formula & symmetry & system & functional & remark & result & lab value \\
\hline
(10$\bar{1}$0) InN$_{3}$Sc$_{2}$ surface & P$\bar{3}$m1 & 8.4 Å film & r2SCAN meta-GGA & - & surface energy 3.04 J/m2 & - \\
Ga$_{5}$In$_{2}$P$_{7}$ & R3m & - & DFT (PBE) & - & calculated widest gap near the Fermi level 0.793 eV; calculated gap between filled and empty levels 0.793 eV & - \\
(100) Al$_{2}$LaPd$_{2}$ surface & P4/nmm & 8.8 Å film & DFT (PBEsol) & - & density of states within about 0.2 eV of the Fermi level 0.729 states/eV per atom & - \\
ordered Sc$_{0.5}$Al$_{0.5}$N & Pmn2$_{1}$ & neutral V$_\text{N}$ center (next to 3 Al and 1 Sc), 32-atom cell & DFT (PBE) & - & mean outward shift of the defect site's first shell of neighbours 0.003 Å; largest shift of a host atom 0.129 Å & - \\
SnSSe & Imma & - & PET-MAD-S 1.6 (machine-learned potential) & - & volume 25.3 Å³/atom & - \\
ZrTiS4 & P-3m1 & neutral Zr vacancy, 24-atom cell & DFT-LDA & doubtful: the moment doesn't fit the electron count, so bands are partly filled on this k-mesh & net spin moment of the cell 1.265 μB; largest spin moment on one atom 0.128 μB & - \\
HfO$_{4}$V & - & (110) slab, about 7 Å thick ({100} on the underlying tetragonal axes), with S for the outermost O & r2SCAN meta-GGA & - & largest spin moment on one atom 1.485 μB & - \\
NbO$_{8}$Ti$_{2}$W & Pm & - & DFT (PBE) & doubtful: it includes the strain energy of another functional's geometry & energy of formation -2.58 eV/atom & - \\
chalcopyrite copper gallium selenide & - & neutral V$_\text{Cu}$ center, 32-atom cell & DFT (PBEsol) & - & mean outward shift of the defect site's first shell of neighbours -0.131 Å; largest shift of a host atom 0.136 Å & - \\
(100) ordered Sn$_{0.25}$Si$_{0.75}$ surface & Pmn2$_{1}$ & 8.1 Å film, hydrogen-capped & r2SCAN meta-GGA & - & distance between the film's outermost nuclei other than H 6.228 Å; shortest distance between two atoms other than H 2.340 Å & - \\
beta-LiPb & Pm$\bar{3}$m & - & DFT (PBEsol) & - & density of states within about 0.2 eV of the Fermi level 0.357 states/eV per atom; mean Fermi velocity 13.56 10⁵ m/s & - \\
thallium(I) metavanadate & Pbcm & N$_\text{O}$ center (site 3 of 3), 1 in 24 & r2SCAN meta-GGA & doubtful: it includes the strain energy of another functional's geometry & substitution energy 4.94 eV & - \\
N$_{2}$ScY & P4/mmm & neutral Sc$_\text{i}$ center, 32-atom cell & DFT (PBEsol) & doubtful & net spin moment of the cell 0.002 μB; largest spin moment on one atom 0.000 μB & - \\
(010) Si$_{2}$TaTi surface & Immm & 6.8 Å film & DFT (PBE) & - & work function 3.84 eV & - \\
Pb$_{3}$S$_{2}$Se$_{2}$Sn & - & nanosheet & DFT (PBE) & doubtful: it includes the strain energy of another functional's geometry & energy of mixing from Sn2SSe and Pb2SSe as such sheets 1.308 meV/atom & - \\
As$_{5}$B$_{2}$In$_{4}$P & P1 & - & HSE06 hybrid DFT & doubtful: the step to a band edge, which was taken from another method's bands, may not hold here & calculated band gap 0.65 eV & - \\
ordered Zr$_{0.5}$Ti$_{0.5}$N & P4/mmm & Hf$_\text{Ti}$ center, 1 in 8 & DFT (PBEsol) & doubtful & substitution energy -0.42 eV & - \\
(100) CdPb$_{3}$Te$_{4}$ surface & C2/m & 7.3 Å film & DFT (PBE) & - & electron affinity 3.90 eV & - \\
ordered InSe$_{0.5}$S$_{0.5}$ & P$\bar{3}$m1 & - & DFT-LDA & - & elastic constant C33 44.67 GPa; elastic constant C44 10.98 GPa; Poisson's ratio (Hill average) 0.282 & - \\
ordered Sc$_{0.8}$In$_{0.2}$N & I4/m & - & DFT (PBEsol) & - & calculated smallest direct gap 1.441 eV & - \\
(001) AgCuSn surface & I4/mmm & 6.4 Å film & DFT (PBEsol) & doubtful: the k-mesh, or the interpolation on it, may be too coarse & density of states within about 0.2 eV of the Fermi level 0.226 states/eV per atom & - \\
ZrAs2 & Pnma & - & r2SCAN meta-GGA & - & lattice constant a 6.837 Å; lattice constant b 3.709 Å; lattice constant c 9.092 Å & a = 6.801, b = 3.688, c = 9.033 Å (orthorhombic PbCl2-type, Pnma setting, quoted from earlier crystallographic work, on the paper's own axes) \\
(110) CrSi$_{4}$W surface & C2/m & 11.6 Å film & DFT (PBEsol) & doubtful & mean distance to the nearest neighbour 2.470 Å; distance between the film's outermost nuclei 10.49 Å; shortest distance between two atoms 2.426 Å & - \\
Cl$_{3}$Cs$_{2}$HgI$_{3}$Pd & Fmm2 & - & PW91 & - & calculated band gap 0.93 eV & - \\
MgZnSnO4 & Imma & Bi substituting for Sn, 1 in 4 & DFT (PBE) & doubtful & net spin moment of the cell 0.201 μB; largest spin moment on one atom 0.038 μB & - \\
MoReS$_{4}$ & - & nanosheet & DFT-LDA & - & lattice constant a 3.061 Å; lattice constant b 5.413 Å; height between the outermost atoms 3.290 Å & - \\
Ge6Si & P-1 & Ga substituting for Ge (site 1 of 6), 1 in 24 & r2SCAN meta-GGA & doubtful: it includes the strain energy of another functional's geometry & substitution energy 0.24 eV & - \\
(11$\bar{2}$0) FePtSi$_{4}$ surface & R$\bar{3}$m & 3.8 Å film & DFT (PBE) & doubtful & work function 4.69 eV & - \\
ordered LaPd$_{2}$As$_{1.5}$P$_{0.5}$ & Amm2 & - & r2SCAN meta-GGA & - & volume 19.1 Å³/atom & - \\
Co$_{2}$Ge$_{2}$Y & I4/mmm & - & DFT (PBE) & - & density of states within about 0.2 eV of the Fermi level 0.595 states/eV per atom & - \\
(110) ordered Hf$_{0.5}$Ti$_{0.5}$Si$_{2}$ surface & F222 & 6.3 Å film & DFT (PBEsol) & - & work function 4.06 eV & - \\
LiZnNbO4 & P4122 & Ti substituting for Nb, 1 in 4 & DFT (PBEsol) & - & lattice constant a 6.038 Å; lattice constant c 8.314 Å; mean distance from the doped site to its 6 nearest neighbours 1.977 Å; change in volume per atom -1.252 % & - \\